Calculated properties

GGA-PBE gives InGaPAs [Pmn21, #31] (-1% biaxial strain in the (001) plane) a unit cell dimension a of 4.098 Å, a cell parameter along the b axis of 8.186 Å, a lattice parameter c of 5.902 Å, a ρ_calc of 4.871 g/cc, an average nearest-neighbor distance ⟨dNN⟩ of 2.448 Å and a distance from arsenic to the closest atom in its first coordination shell of 2.486 Å. MACE-MPA-0 (machine-learned potential) predicts that Y2ScAlO6 [P-6m2] (+1% biaxial strain in the (0001) plane) has an energy difference ΔE with respect to the unstrained lattice of 1.611 meV atom⁻¹ and an average in-plane stress (tensile positive) of 1.965 GPa. GGA-PBE gives InGa2Al2As5 [Cm, #8] (-2% biaxial strain in the (001) plane) an atomic volume of 24.1 Å3/atom. GGA-PBE gives CsO [Immm, #71] (+3% uniaxial strain along [001], other dimensions held) a hole effective mass mh* harmonically averaged over directions of 2.094 m_e. GGA-PBEsol predicts that AgNaO [P4/nmm, #129] has an atomic volume of 14.6 Å3/atom. In experiments on AgNaO (I-4m2), the volume is 17.37 Å³/atom (diffraction). GGA-PBEsol gives ThIn4C4 [I4/m, #87] a lowest optical phonon frequency at Γ (imaginary shown as negative) of -50.55 cm⁻¹. HSE06@PBE gives beta-NaFeO2-type ZnGeN2 a calculated bandgap of 3.27 eV. As measured, it has a band gap of 3.4 eV (beta-NaFeO2-type orthorhombic, powder, UV-vis diffuse reflectance). PBE+D3(BJ) predicts that HfSe2 [P-3m1, #164] (on the lattice of HfS2) has a DOS near EF (about ±0.2 eV) of 0.114 states/eV per atom. GGA-PBEsol gives WReS4 [P-6m2, #187] a magnetic moment per atom of 0.00 μB/atom. PBE+D3(BJ) gives a two-dimensional (2D) nanosheet of BiSb3S6 (-0.8% biaxial strain in its plane) a valence band maximum below the vacuum level of 5.83 eV. GGA-PBE predicts that cubic Li3Bi [Fm-3m, #225] has an atomic volume of 19.0 Å3/atom. HSE06 gives half-Heusler ScAuSn (-1.5% uniaxial strain along [001]) a calculated bandgap of 0.22 eV. GGA-PBEsol gives Cs2HgGeCl6 [Amm2] (+1.5% uniaxial strain along [001]) a DOS near EF (about ±0.2 eV) of 0.046 states/eV per atom, an energy difference ΔE with respect to the unstrained lattice of 0.431 meV atom⁻¹ and a uniaxial tensile stress (negative in compression) of 0.308 GPa. GGA-PBE gives HfZrSe4 [P-4m2, #115] a lowest optical phonon frequency at Γ (imaginary shown as negative) of -47.26 cm⁻¹. r²SCAN predicts that wurtzite InAs has a Voigt–Reuss–Hill shear modulus of 28.40 GPa, an E_Hill of 73.18 GPa, an elastic constant C11 of 99.08 GPa, an elastic constant C12 of 42.31 GPa, an elastic constant C13 of 30.11 GPa and an elastic constant C33 of 115.3 GPa. Measurements on InAs (F-43m) find a Young's modulus of 76 GPa (polycrystal). Measurements on InAs (zincblende, F-43m) find a shear modulus of 31.4 GPa (isotropic polycrystal average). PET-OMat-S (machine-learned potential) gives CuAl2-type Zr2Rh (-2.25% biaxial strain in the (001) plane) a lowest optical phonon frequency at Γ (imaginary shown as negative) of 77.35 cm⁻¹.